Simulation summary

PET-OMAD-S (machine-learned potential) run on Al2 Ga2 S7 Sr2 Te1 [Cm, No. 8], uniaxial [100] strain of +1.2% finished: strain energy = 0.492 meV per atom, uniaxial stress σ (positive in tension) = 0.551 GPa
DFT (PBEsol) run on Sb2 Se1 Te2 [P2_1/m, No. 11] finished: bulk modulus K = 35 GPa [measured: Sb2 Se1 Te2 (R-3m): bulk modulus 44 GPa (powder, high-pressure X-ray diffraction)]
DFT-LDA run on NiAs-type AlAs [P63/mmc], +2.4% biaxial strain in the (0001) plane, other dimensions held finished: lowest zone-centre optic mode frequency (negative when imaginary) = 144.6 cm-1
DFT (PBEsol) run on Be3 Cd1 Te4 [Cm, No. 8] finished: m_h* (harmonic average over directions) = 0.355 m0, Hill-averaged shear modulus G_H = 28.19 GPa, Young's modulus E in the Hill approximation = 71.94 GPa, Γ-point frequency of the computational cell's topmost phonon branch = 484.6 cm-1, energy relative to the composition-weighted average of CdTe and BeTe in their P63mc forms = 63.58 meV per atom, Poisson's ratio (Hill) = 0.276
SG4 run on C2 Cu1 Na1 [P4/mmm, No. 123] (remark: doubtful) finished: static k value = 7.0
HSE06 hybrid DFT run on Al2 C3 Ga1 Zr6 [C2/m, No. 12], under biaxial strain of -3% in the (001) plane finished: lowest zone-centre optic mode frequency (negative when imaginary) = 102.5 cm-1
DFT (PBEsol) run on Au2 Cl1 Cs2 H1 Rb2 [P2/m, No. 10] finished: E_form = -0.57 eV/atom
WC run on Ba3 Ga1 O5 [I4/mcm, No. 140] (remark: doubtful: it includes the strain energy of another functional's geometry) finished: E_form = -2.47 eV/atom
PET-OMat-S (machine-learned potential) run on In3 Sn1 [Pm-3m, No. 221] finished: E_form = 0.00 eV/atom
optB88-vdW run on Sb1 Sc1 Sn1 Te4 [R3m, No. 160] finished: CBM effective mass = 0.26 m0
SevenNet-l3i5 (machine-learned potential) run on Co1 Fe1 Ni3 [Cm, No. 8] finished: atomic volume = 10.9 Å^3/atom
DFT-LDA run on Mo1 Nb2 V1 [F-43m, No. 216] finished: atomic volume = 15.4 Å^3/atom
DFT (PBEsol) run on spinel magnesium orthosilicate, uniaxial [111] strain of +3% (remark: without LO-TO splitting) finished: top zone-centre optical mode = 800 cm-1 [measured: unstrained Mg2SiO4 (Fd-3m): highest zone-centre phonon 834 cm⁻¹ (Raman)]
DFT-LDA run on V3RuN [Pm-3m] finished: electronic DOS in a window of about ±0.2 eV centered on the Fermi energy = 0.828 states/eV per atom
WC run on La1 Mn1 Si1 [P4/nmm, No. 129] (remark: doubtful: it includes the strain energy of another functional's geometry) finished: E_form = -0.51 eV/atom
Stillinger-Weber (force field) run on wurtzite zinc sulfide [P6_3mc, No. 186] finished: atomic volume = 19.7 Å^3/atom [measured: volume 19.81 Å³/atom (diffraction)]
r2SCAN meta-GGA run on Al1 C1 Zr3 [Pm-3m, No. 221] finished: density = 5.629 g/cm3, mean nearest-neighbour distance = 2.446 Å, cell length a = 4.518 Å, average Zr-site bond length (2 nearest neighbors) = 2.259 Å
DFT (PBEsol) run on O1 Rb2 S1 Se1 Zn2 [Cm, No. 8] finished: E_form = -1.14 eV/atom
DD-RSH-CAM+SOC run on Bi3 In1 S6 [R3m, No. 160], under biaxial strain of +1.5% in the (0001) plane finished: computed E_g (direct) = 0.798 eV
vdW-DF3-opt2 run on Al2 La1 Pt2 [P4/mmm, No. 123] (remark: without LO-TO splitting) finished: top zone-centre optical mode = 352 cm-1
r2SCAN meta-GGA run on stannite-type Cu2ZnSiTe4, under biaxial strain of +1.2% in the (100) plane finished: strain energy = 1.771 meV per atom, half-trace of the in-plane stress tensor (compression negative) = 0.879 GPa
DFT (PBEsol) run on As1 Cu3 Mg2 [R-3m, No. 166] finished: E_form = -0.18 eV/atom
TM run on Al1 As3 In4 Sb2 [R3m, No. 160], under biaxial strain of -0.75% in the (0001) plane finished: computed band-gap energy = 0.00 eV
DFT (PBEsol) run on Nb1 V4 W1 [F-43m, No. 216] finished: computed band-gap energy = 0.00 eV